We ran r2SCAN+rVV10 on TiVTa2O8 (Imm2) and found that its mean atomic volume is 11.1 Å³ per atom.

We ran DFT-r2SCAN on Au2CuV (No. 119) (remark: not the ground state) and found that its DOS within ~0.2 eV of EF is 0.816 states/eV per atom, its ⟨vF⟩ is 2.527 10⁵ m/s, its spin polarisation of the electronic states near the Fermi level is 52.86 % and its largest atomic spin magnetic moment is 2.317 Bohr magnetons.

We ran DFT-r2SCAN on NbZrCN (No. 123) and found that its lattice parameter a is 3.194 angstrom, its c lattice constant is 4.587 angstrom, its ρ is 7.455 g/cc and its average nearest-neighbor distance ⟨dNN⟩ is 2.259 angstrom.

When ordered Si0.5Ge0.5SSe (No. 4) is calculated with HSE06+D3(BJ), the E_form is -0.53 eV atom⁻¹.

We ran HSEsol on PdPtMgSi (No. 216) and found that its lowest optical-branch frequency at the BZ center (negative for an imaginary mode) is 95.00 cm⁻¹.

When CdGeBr6 (No. 148) is calculated with r2SCAN+rVV10, the theoretical lowest direct band-gap energy E_dir is 0.936 eV.

We ran DFT-PBEsol on MnCa2O3 (No. 71) (on the lattice of Ca2CuO3) and found that its lowest optical-branch frequency at the BZ center (negative for an imaginary mode) is 177.9 cm⁻¹.

When Al3Ba2Si (No. 187) is calculated with PET-OMAD-S (machine-learned potential), the elastic stiffness coefficient c44 is 27.82 GPa, the Hill-averaged Poisson ratio is 0.226, the longitudinal acoustic velocity (polycrystalline average) is 4.524 km s⁻¹, the transverse wave speed cT in a polycrystalline solid is 2.691 km s⁻¹ and the ΘD (elastic) is 290.3 K.

We ran TPSS on CrMnB2 (No. 38) and found that its DOS within ~0.2 eV of EF is 0.630 states/eV per atom, its ⟨vF⟩ is 2.771 10⁵ m/s, its spin polarisation of the electronic states near the Fermi level is 16.12 % and its largest atomic spin magnetic moment is 1.891 Bohr magnetons.

We ran DFT-r2SCAN on Al2BaSe2Te2 (No. 66) and found that its lattice parameter a is 6.520 angstrom, its b-axis lattice constant is 11.89 angstrom, its c lattice constant is 11.93 angstrom, its ρ is 4.341 g/cc, its average nearest-neighbor distance ⟨dNN⟩ is 2.625 angstrom and its average distance between Al and its 4 nearest neighbours is 2.519 angstrom.

When Fe6IrRh2Au3 (C2/m) is calculated with DFT-HSE06, the E_form is -0.22 eV atom⁻¹.

When NiPtCo2 (No. 139) (-1% biaxial strain in the (100) plane) is calculated with EAM (force field) (remark: without LO-TO splitting), the ω_max(Γ) is 284 cm⁻¹.

We ran SevenNet-0 (machine-learned potential) on Ga4Pb3CdO10 (No. 1) and found that its mean atomic volume is 16.5 Å³ per atom.

When Cu3Sc (I4/mmm) is calculated with DFT-PBEsol, the ρλ figure of merit for basal-plane transport is 9.623 10⁻¹⁶ Ω m² and the ρ0λ along c is 17.83 10⁻¹⁶ Ω m².

When SnMnIn (No. 129) is calculated with DFT-HSE06, the DOS within ~0.2 eV of EF is 0.298 states/eV per atom and the largest atomic spin magnetic moment is 4.411 Bohr magnetons.

When VNbB8 (No. 12) is calculated with DFT-HSE06, the bulk modulus is 264 GPa.

We ran HISS on AuLi4I2Cl (No. 10) and found that its theoretical Eg is 2.14 eV.

When NaCl-type magnesium selenide (-3% uniaxial strain along [111], other dimensions held) is calculated with DFT-r2SCAN, the theoretical Eg is 2.29 eV. Experiment gives unstrained MgSe (zinc blende, F-43m) a band gap of 4.05 eV (300 K).

We ran GLLB-SC on Hf2GePtS8 (No. 12) and found that its electron effective mass m* is 0.41 mₑ.

When yttrium oxyorthogermanate (Y2GeO5) (No. 36) (-1% biaxial strain in the (001) plane) is calculated with DFT-r2SCAN, the maximum first-shell Y–neighbour separation r_max is 2.480 angstrom and the strain perpendicular to the (001) plane is 0.524 %.

When PbBaSO6 (No. 149) is calculated with DFT-HSE06, the E_form is -1.29 eV atom⁻¹.

When WBi6O12 (No. 148) (+1.5% shear strain between [1-100] and [11-20]) is calculated with DFT-r2SCAN, the strain energy is 0.308 meV atom⁻¹ and the τ_shear is 0.421 GPa.

When Mn2RuGa3 (P4/mmm) is calculated with DFT-PBEsol (remark: doubtful: it relaxed to a cell whose proportions differ from the given one's by over 8%), the magnetic moment per atom is 0.69 μB/atom.

We ran DFT (LDA) on CdO (Fm-3m) and found that its mean atomic volume is 12.6 Å³ per atom. In experiments on it, the volume is 12.95 Å³/atom (diffraction).

We ran DFT-HSE06 on Sr2AuSb (Amm2) (remark: doubtful) and found that its theoretical Eg is 0.17 eV.

We ran r2SCAN+rVV10 on MoTaSe2Te2 (No. 156) (-0.8% biaxial strain in the (0001) plane) and found that its lattice parameter a is 3.468 angstrom, its c lattice constant is 13.64 angstrom, its ρ is 8.068 g/cc, its average nearest-neighbor distance ⟨dNN⟩ is 2.624 angstrom, its shortest Mo–neighbor distance in the first coordination shell is 2.554 angstrom and its maximum first-shell Mo–neighbour separation r_max is 2.717 angstrom.

When Rh3Pt (No. 65) (on the lattice of PtPd3) is calculated with DFT-PBEsol, the lowest optical-branch frequency at the BZ center (negative for an imaginary mode) is 111.5 cm⁻¹.

We ran rev-vdW-DF2 on Ru3Mo3Al2 (R32) and found that its DOS within ~0.2 eV of EF is 0.824 states/eV per atom.

When AtI3 (No. 36) is calculated with PET-MAD-S 1.6+D3(BJ) (machine-learned potential) (remark: without LO-TO splitting), the ω_max(Γ) is 163 cm⁻¹.

When V3IrRh2 (C2/m) is calculated with DFT-HSE06, the mean atomic volume is 13.3 Å³ per atom.

We ran r2SCANh on Cd4SSe2Te (R3m) and found that its theoretical Eg is 0.91 eV.

When Ga2Ag2Ba (No. 139) is calculated with DFT-HSE06, the mean atomic volume is 23.9 Å³ per atom.